First-principles data

RuSi (P63/mmc) (started as NiAs type) was studied in DFT-LDA, where its volume per atom equals 13.8 Å^3/atom.

WMoS₂Te₂ (P3m1) (+1.5% equibiaxial strain in (0001)) was studied in SevenNet-0+D3(BJ) (machine-learned potential), where its volume per atom equals 20.6 Å^3/atom.

Within DFT (PBE), WVO₄ (Cmmm) (spins antiparallel between neighbouring (001) planes) is found to have a volume per atom of 10.7 Å^3/atom.

BaCaSn₂O₆ (P4/mmm) was studied in MACE-MPA-0 (machine-learned potential), where its volume per atom equals 14.0 Å^3/atom.

Within DFT (PBEsol), BiTe₃ (R3m) is found to have a volume per atom of 31.5 Å^3/atom.

Within DFT (PBE), SnSi₃CGe₃ (Amm2) is found to have a volume per atom of 19.2 Å^3/atom.

Within DFT (PBEsol), Pb₃HfNb₂O₉ (Cmmm) is found to have a volume per atom of 13.4 Å^3/atom.

Na₃AlCSe (Ima2) (-2% equibiaxial strain in (001)) was studied in MACE-MPA-0 (machine-learned potential), where its volume per atom equals 19.9 Å^3/atom.

hexagonal Gd2O3 (P-3m1) (-2% uniaxial strain along [11-20]) was studied in rigid-ion Morse (force field), where its volume per atom equals 15.0 Å^3/atom. Measurements on unstrained Gd2O3 (Ia-3) find a volume of 15.80 Å³/atom (293 K, diffraction).

MnSe (I4̄m2) was studied in DFT (PBE), where its volume per atom equals 24.5 Å^3/atom. As measured, MnSe (P63mc) has a volume of 24.70 Å³/atom (diffraction).

Within MACE-MPA-0 (machine-learned potential), Pt₂Si₃ (P6₃/mmc) (-1.6% equibiaxial strain in (0001)) is found to have a volume per atom of 15.7 Å^3/atom.

cubic perovskite SrTiO₃ (Pmmm initial structure) was studied in DFT (PBE), where its volume per atom equals 12.2 Å^3/atom. Experimentally, it has a volume of 11.91 Å³/atom (diffraction).

Within PET-MAD-S 1.6 (machine-learned potential), CdZnCl₄ (I4̄) (-0.5% equibiaxial strain in (100)) is found to have a volume per atom of 28.3 Å^3/atom.

K₆SiTe (Pmmm) was studied in PET-MAD-S 1.6 (machine-learned potential), where its volume per atom equals 56.2 Å^3/atom.

Within LDA+SOC, In (Pm3̄m) is found to have a volume per atom of 26.3 Å^3/atom. Measurements on In (I4/mmm) find a volume of 25.49 Å³/atom (diffraction).

PtCo₃SiS₂ (R3̄m) (under 5 GPa) was studied in DFT (PBEsol), where its volume per atom equals 12.7 Å^3/atom.

hcp Ti was studied in WC, where its volume per atom equals 16.7 Å^3/atom. In experiments on Ti (P63/mmc), the volume is 17.66 Å³/atom (diffraction).

Within Vashishta (force field), α-quartz SiO₂ is found to have a volume per atom of 12.6 Å^3/atom. Experiment gives SiO2 (P3221) a volume of 12.56 Å³/atom (diffraction).

Within DFT-LDA, Sb₂Se₃ (C2/m) is found to have a volume per atom of 25.6 Å^3/atom. Experiment gives Sb2Se3 (Pnma) a volume of 26.92 Å³/atom (diffraction).

SnGeO₄ (R3̄m) was studied in MACE-MPA-0 (machine-learned potential), where its volume per atom equals 25.5 Å^3/atom.

Co₅Pt₃SiGe₃ (P3m1) was studied in DFT (PBEsol), where its volume per atom equals 12.7 Å^3/atom.

MnP-type NiSi (Pnma) was studied in r2SCAN meta-GGA, where its volume per atom equals 11.9 Å^3/atom. As measured, it has a volume of 12.15 Å³/atom (diffraction).

Within rev-vdW-DF2, Ge2InSbTe5 (P-3m1) (+2.4% biaxial strain in the (0001) plane) is found to have a volume per atom of 30.5 Å^3/atom.

Within PBE+D3(BJ), LiInO2 (R-3m) (-1.5% uniaxial strain along [0001]) is found to have a volume per atom of 11.0 Å^3/atom.